Calculated properties

francium gold copper selenide (FrAu2CuSe2) (C2/m), +1% uniaxial strain along [010] by r2SCAN => min. optical phonon freq. at Γ (imag. as negative) 34.64 1/cm, ε∞ (isotropic average) 5.303, orientationally averaged refractive index in the long-wavelength limit 2.303
cristobalite-type AlPO4 (I-4), +2.25% uniaxial strain along [100] by r2SCAN => average volume per atom 15.9 Å^3/atom; vs measured: unstrained AlPO4 (P3221): volume 12.88 Å³/atom (298 K, diffraction)
hafnium tin telluride (HfSn2Te6) (P-3m1), +1% biaxial strain in the (0001) plane by rVV10 (remark: without LO-TO splitting) => maximum zone-center phonon frequency (no LO-TO splitting) 158 1/cm
strontium indium oxide (SrInO3) (Pm-3m) by PBEsol => computed energy band gap 0.00 eV
magnesium calcium iodide (Mg2CaI6) (C2/m) by DSH => computed minimum direct band gap 5.462 eV
Ba2Ga intermetallic (I4/mmm) by PBEsol (remark: doubtful) => free-carrier plasma energy in the c direction 2.257 eV
Ag2La2Ba2SeS5 (Cm) by r²SCAN+D4 => reciprocal of the direction-averaged inverse hole effective mass 0.647 mₑ
palmierite-type Nb2Ba3O8 by PBEsol (remark: without LO-TO splitting) => maximum zone-center phonon frequency (no LO-TO splitting) 847 1/cm
MnAu5 intermetallic (P-62m), at 9 GPa by HSE06 (remark: without LO-TO splitting) => maximum zone-center phonon frequency (no LO-TO splitting) 189 1/cm
ZrHfCN (Pmn2_1) by r²SCAN+D3(BJ) => average volume per atom 12.8 Å^3/atom
HfCaGeO5 (C2/c), +3% biaxial strain in the (001) plane, other dimensions held by r2SCAN (remark: without LO-TO splitting) => maximum zone-center phonon frequency (no LO-TO splitting) 842 1/cm
IrCs2ClBr5 (I4mm) by PET-OMat-S (machine-learned potential) => K0 8 GPa
Ga2Na2TeSe3 (C2) by mTASK => average electron effective mass 0.70 mₑ
Ga3Al2N4Sb (R3m) by vdW-DF-cx (remark: doubtful) => density of states within about 0.2 eV of the Fermi energy 0.143 states/eV per atom
ZnGeP2 (Pna2_1) by r2SCAN => static dielectric constant κ 11.7; vs measured: ZnGeP2 (chalcopyrite, I-42d): static permittivity 11.48
Zn4InGaO7 (P63/mmc) by rev-vdW-DF2 => computed minimum direct band gap 1.062 eV